Simulation summary

With HISS+SOC, we obtain for orthorhombic Hf3Zr in No. 25 (at the lattice parameters of Sc3Zr) a calculated bandgap energy of 0.00 eV. With HSE, we obtain for monoclinic YAgO2 in No. 10 a calculated smallest valence-to-conduction band gap at the same k-point of 2.933 eV and a hole conductivity effective mass (directional harmonic mean) of 1.386 mₑ. With r2SCAN+D4, we obtain for trigonal ZnCdSe2 in No. 156 ((3,3) superlattice) a V/N of 25.4 Å3/atom. Calculations on trigonal TaSnSSe3 in No. 156 with HSE12s yield a DOS within ~0.2 eV of EF of 0.450 states/eV per atom. With rVV10, we obtain for orthorhombic CaGaSi in No. 74 (remark: doubtful: it includes the strain energy of another functional's geometry) an E_form of -0.27 eV/atom. With GGA-PBEsol, we obtain for ScTiGe in P4/nmm a V/N of 18.0 Å3/atom. Calculations on orthorhombic K5H4Cl in No. 71 with SevenNet-0 (machine-learned potential) yield a V/N of 25.6 Å3/atom. Calculations on trigonal In3Ga3N4As2 in No. 156 with r²SCAN yield a frequency of the lowest Γ-point optical mode (negative values denote imaginary frequencies) of 26.87 cm⁻¹. Calculations on tetragonal Y2CuZnSb2O2 in No. 115 with HSE yield a DOS within ~0.2 eV of EF of 0.126 states/eV per atom. With r2SCAN+rVV10, we obtain for trigonal thallium(I) oxide (Tl2O) in No. 164 a calculated smallest valence-to-conduction band gap at the same k-point of 0.901 eV. Calculations on V2SbS in R3m with PBEsol+DMFT yield a highest long-lived on-site d-electron moment in the paramagnetic (PM) phase of 0.883 μ_B, a largest instantaneous d-shell moment m_inst of 2.125 μ_B and a quasi-particle mass in units of the bare band mass of 1.824. Calculations on orthorhombic germanium telluride (GeTe) in No. 36 (at the lattice parameters of SiTe) with r2SCAN+D3(BJ) yield a frequency of the lowest Γ-point optical mode (negative values denote imaginary frequencies) of 16.55 cm⁻¹. With GGA-PBEsol, we obtain for HfSe2 in Pbca a calculated smallest valence-to-conduction band gap at the same k-point of 0.629 eV. Experiment gives HfSe2 (1T, P-3m1) a smallest direct gap of 2.02 eV (reflectivity). With GGA-PBEsol, we obtain for BaIn2TeSe3 in C2 (-3% biaxial strain in the (100) plane) a frequency of the lowest Γ-point optical mode (negative values denote imaginary frequencies) of 27.24 cm⁻¹, a mean high-frequency relative permittivity of 7.913 and a static refractive index n(0) averaged over directions of 2.813. Calculations on hexagonal InGaAlAs3 in No. 186 with GGA-PBEsol yield a bulk modulus K of 64 GPa. Calculations on Ga2SnTe4 in C2/m (on the lattice of Ga2GeTe4) with GGA-PBEsol yield an average nearest-neighbor distance of 2.748 Å and a mean Sn-site bond distance (CN = 6) of 2.990 Å.